cubic ZnCd3Se4 in P-43m, No. 215 | HSE06@PBE | calculated widest gap near the Fermi level 1.488 eV | calculated gap between filled and empty levels 1.488 eV
monoclinic In2GaBP4 in Pm, No. 6, As substitutional on P (site 4 of 4), substituted fraction x = 1/16 | HSE06 | calculated widest gap near the Fermi level 0.897 eV | calculated gap between filled and empty levels 0.897 eV
MgBi4O8 in P1, As substituting for Bi (site 3 of 4), 1 in 8 | r2SCAN | calculated widest gap near the Fermi level 1.513 eV | calculated gap between filled and empty levels 1.159 eV
tetragonal BeCu2Br4 in I-42m, No. 121, Se substitutional on Br, substituted fraction x = 1/20 | DD-PBE0 | calculated widest gap near the Fermi level 2.427 eV | calculated gap between filled and empty levels 1.800 eV | net spin moment of the cell 1 μB | largest spin moment on one atom 0.290 μB
Si2CN4 in Aea2, Rh substituting for Si, 25% Rh | B3PW91 | calculated widest gap near the Fermi level 2.561 eV | calculated gap between filled and empty levels 1.586 eV | net spin moment of the cell 1 μB | largest spin moment on one atom 0.506 μB
two-layer pseudowollastonite (CaSiO3), Sr substitutional on Ca (site 2 of 2), substituted fraction x = 1/6 | r²SCAN0 | calculated widest gap near the Fermi level 7.662 eV | calculated gap between filled and empty levels 7.662 eV
tetragonal BaAl2S4 in P4/nbm, No. 125, neutral interstitial Al, supercell of 28 atoms | PBEsol | calculated widest gap near the Fermi level 1.850 eV | calculated gap between filled and empty levels 0.188 eV [experiment: undoped BaAl2S4 (cubic, Pa-3): band gap 4.1 eV]
tetragonal LaBiO2Te in I4mm, No. 107 | HSE06 | calculated widest gap near the Fermi level 1.414 eV | calculated gap between filled and empty levels 1.414 eV
monoclinic Ga3Al3N5P in Pm, No. 6, neutral vacant Ga site (site 2 of 3), supercell of 24 atoms | PBEsol | calculated widest gap near the Fermi level 0.324 eV | calculated gap between filled and empty levels 0.000 eV
orthorhombic Zn4Se3Te in Pmm2, No. 25, neutral vacant Se site (site 1 of 2), supercell of 32 atoms | LDA | calculated widest gap near the Fermi level 1.428 eV | calculated gap between filled and empty levels 1.428 eV
monoclinic Hf2Ge3SiN8 in Cm, No. 8 | CAM-B3LYP | calculated widest gap near the Fermi level 5.337 eV | calculated gap between filled and empty levels 5.337 eV
Zn3Mo2O9 in P21/m, Fe substituting for Mo (site 2 of 2), 1 in 4 | HSE06 | calculated widest gap near the Fermi level 2.706 eV | calculated gap between filled and empty levels 2.706 eV | net spin moment of the cell 2 μB | largest spin moment on one atom 1.542 μB
antiferroelectric NaCN | MGGAC | calculated widest gap near the Fermi level 6.113 eV | calculated gap between filled and empty levels 6.113 eV
Rb6Zr3S2F16 in P1, middle pair | r²SCANh | calculated widest gap near the Fermi level 3.780 eV | calculated gap between filled and empty levels 3.780 eV
K2Te3 in Pnma, Ra substituting for K, 1 in 16 | r²SCAN+D3(BJ) | calculated widest gap near the Fermi level 0.635 eV | calculated gap between filled and empty levels 0.000 eV
wurtzite GaP, Sc substitutional on Ga, substituted fraction x = 1/18 | HSE06 | calculated widest gap near the Fermi level 2.182 eV | calculated gap between filled and empty levels 2.182 eV [experiment: GaP (P63mc): band gap 2.19 eV (nanostructure, film, 10 K, photoluminescence excitation)]
YBr3, two-dimensional crystal | HSE06 | calculated widest gap near the Fermi level 5.434 eV | calculated gap between filled and empty levels 5.434 eV
orthorhombic Cu2HgSiS2Se2 in Fmm2, No. 42, Ge substitutional on Si, substituted fraction x = 1/4 | DD-r²SCANH | calculated widest gap near the Fermi level 1.103 eV | calculated gap between filled and empty levels 1.103 eV
monoclinic YScN2 in C2/m, No. 12 | HSE06 | calculated widest gap near the Fermi level 1.035 eV | calculated gap between filled and empty levels 1.035 eV
trigonal Pb2CdSeTe2 in P3m1, No. 156 | HSE06 | calculated widest gap near the Fermi level 0.729 eV | calculated gap between filled and empty levels 0.729 eV
monoclinic Zn6S5Se in Pm, No. 6, neutral interstitial S, supercell of 24 atoms | HISS | calculated widest gap near the Fermi level 2.963 eV | calculated gap between filled and empty levels 2.963 eV
rhombohedral K3B6O10Cl in R3m, No. 160 | B3LYP | calculated widest gap near the Fermi level 7.112 eV | calculated gap between filled and empty levels 7.112 eV
half-Heusler VRuSb, Os substitutional on Ru, substituted fraction x = 1/8 | r2SCAN | calculated widest gap near the Fermi level 0.388 eV | calculated gap between filled and empty levels 0.388 eV
monoclinic Ca2OsInO6 in P21/c, No. 14, neutral vacant O site (next to 1 Os), supercell of 40 atoms | CAM-B3LYP (remark: not the ground state) | calculated widest gap near the Fermi level 4.569 eV | calculated gap between filled and empty levels 4.569 eV | net spin moment of the cell 12 μB | largest spin moment on one atom 1.726 μB
orthorhombic Ca2CdBi2 in Cmc21, No. 36, Zn substitutional on Cd, substituted fraction x = 1/6 | r2SCAN | calculated widest gap near the Fermi level 0.442 eV | calculated gap between filled and empty levels 0.442 eV
paraelectric BaAl2O4, As substitutional on O (5-fold site), substituted fraction x = 1/24 | HSE06 | calculated widest gap near the Fermi level 2.656 eV | calculated gap between filled and empty levels 0.993 eV | net spin moment of the cell 1 μB | largest spin moment on one atom 0.362 μB [experiment: BaAl2O4 (P63): optical gap 6.5 eV (roughly, at 10 K, by ultraviolet excitation spectroscopy, on a powder)]
monoclinic SnPt3S3Se5 in Pm, No. 6, neutral vacant S site (next to 1 Pt and 2 Sn), supercell of 24 atoms | B1WC | calculated widest gap near the Fermi level 1.008 eV | calculated gap between filled and empty levels 1.008 eV
trigonal Cd5ZnSe5Te in P3, No. 143 | r2SCAN | calculated widest gap near the Fermi level 1.060 eV | calculated gap between filled and empty levels 1.060 eV
orthorhombic BiSbTe3 in Pmn21, No. 31, Sn substitutional on Bi (6-fold site), substituted fraction x = 1/8 | HSE06+D3(BJ) | calculated widest gap near the Fermi level 0.662 eV | calculated gap between filled and empty levels 0.000 eV
monoclinic Y3Sc5N8 in Pm, No. 6, neutral vacant Sc site (site 1 of 5), supercell of 32 atoms | PBEsol | calculated widest gap near the Fermi level 0.288 eV | calculated gap between filled and empty levels 0.000 eV
orthorhombic LaGaOSe2 in Pca21, No. 29, Ge substitutional on Ga, substituted fraction x = 1/8 | HSE06 | calculated widest gap near the Fermi level 1.007 eV | calculated gap between filled and empty levels 0.718 eV | net spin moment of the cell 1 μB | largest spin moment on one atom 0.174 μB
rhombohedral MgZnSeTe in R3m, No. 160, Br substitutional on Se, substituted fraction x = 1/16 | r²SCAN+D3(BJ)-ATM | calculated widest gap near the Fermi level 2.126 eV | calculated gap between filled and empty levels 0.000 eV